| Compound | Space group | System | lab value | Method | Remark | Result |
|---|---|---|---|---|---|---|
| In2GaAs3 | No. 156 | - | - | HSE06 hybrid DFT | - | computed energy gap 0.38 eV |
| LaY4P5 | No. 166 | - | - | DFT-LDA | - | formation energy per atom -1.67 eV per atom |
| zinc germanium nitride (ZnGeN2) | No. 160 | 15 GPa | ZnGeN2 (Pna21) at ambient pressure: highest zone-centre phonon = 785.9 cm⁻¹ (single crystal, polarized micro-Raman) | PET-MAD-S 1.6 (machine-learned potential) | without LO-TO splitting | maximum zone-center phonon frequency (no LO-TO splitting) 865 cm⁻¹ |
| CdSeMoO6 | - | sheet | - | DFT-LDA | - | EA 5.45 eV |
| cubic silver tantalate | - | under biaxial strain of +4.5% in the (001) plane | - | GGA-PBE | - | me* 0.32 m0 |
| Al4P3As | Pm | -0.75% biaxial strain in the (100) plane | - | GGA-PBEsol | doubtful | me* 0.32 m0 |
| cubic strontium stannate | No. 221 | - | - | GGA-PBE | - | formation energy per atom -2.18 eV per atom |
| NaPb3 | P4/mmm | -1.5% biaxial strain in the (110) plane | - | WC | doubtful | electronic density of states near the Fermi level (within about 0.2 eV) 0.523 states/eV per atom; Fermi velocity averaged over the Fermi surface 5.331 10⁵ m/s |
| nickel(II) oxide (NiO) | - | sheet | - | GGA-PBEsol | - | vacuum work function 4.98 eV |
| HfZr2TiO8 | No. 10 | under biaxial strain of +2% in the (001) plane, other dimensions fixed | - | PET-OMat-S (machine-learned potential) | - | strain-induced change in total energy 14.38 meV atom⁻¹; mean in-plane normal stress in the tension-positive convention 8.933 GPa |
| Ge2SSe | No. 6 | under biaxial strain of +1% in the (001) plane | - | rVV10 | - | average volume per atom 24.0 Å3/atom |
| Se5O | No. 5 | - | - | PBE+D3(BJ) | - | average volume per atom 23.1 Å3/atom |
| rhombohedral antimony | No. 166 | [1-100] axis strained uniaxially by -2.25% | - | GGA-PBE | - | lowest Γ-point phonon frequency excluding acoustic modes (imaginary reported as negative) 98.65 cm⁻¹ |
| NiAs-type nickel selenide | - | - | NiSe (phase not stated): formation enthalpy = -14.1 kcal/mol, or -0.306 eV/atom (298 K) | r2SCAN meta-GGA | - | formation energy per atom -0.27 eV per atom |
| distrontium cuprate (Sr2CuO3) | No. 71 | - | volume = 14.54 Å³/atom (diffraction) | GGA-PBE | - | average volume per atom 14.9 Å3/atom |
| Mn6PtNiN2 | No. 123 | under biaxial strain of +1.2% in the (001) plane | - | PET-OMat-S (machine-learned potential) | - | average volume per atom 12.0 Å3/atom |
| indium bismuthide (InBi) | No. 129 | - | - | GGA-PBE | - | electronic density of states near the Fermi level (within about 0.4 eV) 0.325 states/eV per atom; ħω_p (directional average) 4.075 eV; ωp (basal plane) 4.400 eV; intraband plasma frequency ωp (E ∥ c) 3.331 eV; (ρλ)_avg over directions 27.96 10⁻¹⁶ Ω m²; ab-plane ρ × λ 25.45 10⁻¹⁶ Ω m² |
| silica (SiO2) | No. 9 | [010] axis strained uniaxially by -1.2% | unstrained SiO2 (phase not stated): band gap = 9.0 eV (indirect) | HSE06@PBE | - | computed energy gap 7.56 eV |
| NaMgAs | P4/nmm | +0.75% uniaxial strain along [001] | - | revPBE | - | computed lowest direct bandgap 0.882 eV |
| GeSSe | - | sheet | - | LAK | doubtful | ionisation energy 6.43 eV |
| Mo6Cu7 | No. 166 | under biaxial strain of +2% in the (0001) plane | - | GGA-PBEsol | - | εzz (z normal to the (0001) plane) -1.454 % |
| CdHgSTe | No. 156 | [0001] axis strained uniaxially by +1% | - | PBEsol+D3 | - | average volume per atom 28.9 Å3/atom |
| 2H-SiC | P63mc | +0.5% biaxial strain in the (0001) plane | - | GGA-PBE | - | εzz (z normal to the (0001) plane) -0.092 % |
| titanium dioxide-B | - | - | TiO2 (rutile, P42/mnm): formation enthalpy = -944.75 kJ/mol (298.15 K, oxygen combustion calorimetry) | r2SCAN meta-GGA | - | formation energy per atom -3.37 eV per atom |